Computed values

Calculations on LiAgCl2 (#160) with optB88-vdW yield a volume of 23.8 Å³/atom.
With DFT (PBEsol), we obtain for Mn2AgAl (#123) (AFM stacking of FM (001) layers) a volume of 14.0 Å³/atom.
With MACE-MPA-0 (machine-learned potential), we obtain for ZrMoN2 (P-3m1) (-2% uniaxial strain along [1-100]) a volume of 11.3 Å³/atom.
Calculations on W3ZrS4Se4 (#187) with PBE+D3(BJ) yield a volume of 19.4 Å³/atom.
Calculations on ScBi2FeO6 (R3) (-2% biaxial strain in the (0001) plane) with PBEsol+U yield a volume of 12.7 Å³/atom.
With MS2, we obtain for Ga2AlAsSb2 (#44) (biaxially strained by -1% in the (001) plane) a volume of 26.3 Å³/atom.
With DFT (PBE), we obtain for Fe2P (diiron phosphide) (#225) a volume of 12.0 Å³/atom. Measurements on Fe2P (P-62m) find a volume of 10.77 Å³/atom (diffraction).
Calculations on Ba2BiTaO6 (#12) (biaxially strained by -1% in the (100) plane) with WC yield a volume of 15.5 Å³/atom.
With MACE-MPA-0 (machine-learned potential), we obtain for Ru3PtPdSi5 (P4mm) a volume of 13.4 Å³/atom.
Calculations on Hf3NbO8 (#221) (biaxially strained by -3% in the (001) plane) with PET-OMat-S (machine-learned potential) yield a volume of 10.3 Å³/atom.
With PET-OMat-S+D3(BJ) (machine-learned potential), we obtain for Cd4SSe2Te (#6) a volume of 29.2 Å³/atom.
With DFT (PBEsol), we obtain for TiMn2 (#194) a volume of 12.2 Å³/atom. In experiments on TiMn2 (P63/mmc), the volume is 13.27 Å³/atom (diffraction).